At the PBE+D3(BJ) level, monoclinic MoSSe (Pm, No. 6) shows a mean atomic volume of 18.5 A^3/atom.
At the r²SCAN+rVV10 level, a free-standing 2D crystal of alpha-molybdenum(VI) oxide (2-layer) shows a calculated minimum vertical band gap of 2.896 eV. In the lab, MoO3 (orthorhombic alpha-MoO3, Pnma) shows a smallest direct gap of 3.2 eV (nanostructure, diffuse reflectance spectroscopy).
According to HSE06@PBE, a (100) slab of tetragonal KAlF4 (potassium tetrafluoroaluminate) (I-4m2, No. 119) (18.3 Å thin film) has a calculated band-gap energy of 8.28 eV.
According to r²SCAN, Pd (Fm-3m) has a mean atomic volume of 15.0 A^3/atom. As measured, Pd (Fm-3m) has a volume of 14.71 Å³/atom (diffraction).
At the rVV10 level, Bi2Sb2STeSe4 (Cm) (remark: doubtful: it includes the strain energy of another functional's geometry) shows a formation energy from the elements of -0.28 eV per atom.
At the PBE0@PBE level, a (010) slab of monoclinic BaNCSCl (P2_1/m, No. 11) (9.1 Å thin film) shows a calculated band-gap energy of 5.94 eV.
According to PBEsol, orthorhombic Ru2CuAl (Pmn2_1, No. 31) has a D(E) averaged from about 0.4 eV below to about 0.4 eV above EF of 0.947 states/eV per atom.
At the PBEsol level, CrCS (Pmn21) shows an a of 2.889 Å, a lattice parameter b of 5.221 Å, a unit-cell edge length c of 4.272 Å, a density of 4.950 g/cm³, an average nearest-neighbor distance of 1.799 Å and a shortest interatomic distance d_min of 1.716 Å.
At the rSCAN level, cubic Ni3RuSi8 (Pm-3m, No. 221) shows a D(E) averaged from about 0.4 eV below to about 0.4 eV above EF of 0.222 states/eV per atom.
According to r²SCAN, a (110) slab of quaternary Heusler VFeCoAl (F-43m, No. 216) (8.0 Å thin film) (remark: doubtful: it includes the strain energy of another functional's geometry) has a γ_surf of 2.59 J/m^2.
At the PBE+D3(BJ) level, the (001) surface of stishovite (SiO2) (P42/mnm) (5.3 Å film) shows an E_vac − E_VBM of 7.86 eV. In experiments on SiO2 (amorphous), the ionisation energy is 9.4 eV.
According to LDA, Vac_Al^0 (site 1 of 3) in hexagonal WAl5 (P6_322, No. 182) (W-rich environment, 48 atoms per supercell) (remark: doubtful) has a formation energy of 1.62 eV.
According to PBE+D3(BJ), P substituting for Se (site 6 of 6) in SnPt3S2Se6 (P3m1) (1 in 24) has a substitution energy of 0.42 eV.
At the PBE level, hexagonal WSiC2 (P6_3mc, No. 186) shows an a of 3.107 Å and a unit-cell edge length c of 11.28 Å.
According to PBE, a (100) slab of B27 titanium monosilicide (6.5 Å thin film) has an E_vac − EF of 2.95 eV.
According to PBE+D3(BJ), S_Mo^0 (next to 3 S and 3 Se) in trigonal Mo2SSe3 (P3m1, No. 156) (24 atoms per supercell, pure elements as reference) has a formation energy of 5.58 eV.
According to PBE, a (110) slab of AlAs (aluminum arsenide) (6.1 Å thin film) has a γ_surf of 0.76 J/m^2.
According to PBEsol, a (11-20) slab of trigonal Li2ClBr (P3m1, No. 156) (16.0 Å thin film) has an EA of 2.01 eV.
According to PBE+D3(BJ), hexagonal VPBr (P6_3mc, No. 186) has a D(E) averaged from about 0.2 eV below to about 0.2 eV above EF of 0.845 states/eV per atom, a spin polarization near the Fermi level of -26.39 % and a max. atomic spin moment ms of 0.311 μB.
At the PBEsol level, CaF2-type nickel disilicide shows a D(E) averaged from about 0.2 eV below to about 0.2 eV above EF of 0.298 states/eV per atom and a ⟨vF⟩ of 6.649 10⁵ m/s.
According to PET-OMat-S (machine-learned potential), a (110) slab of CdTe (cadmium telluride) (11.4 Å thin film) has a γ_surf of 0.20 J/m^2.
At the TPSS level, rhombohedral Sc4InN5 (R-3m, No. 166) (remark: doubtful: it includes the strain energy of another functional's geometry) shows a formation energy from the elements of -1.55 eV per atom.
At the rSCAN level, AlB2-type TiB2 (P6/mmm) shows a D(E) averaged from about 0.4 eV below to about 0.4 eV above EF of 0.124 states/eV per atom.
At the PBEsol level, orthorhombic TaPtSi2 (Pmn2_1, No. 31) shows a D(E) averaged from about 0.2 eV below to about 0.2 eV above EF of 0.648 states/eV per atom.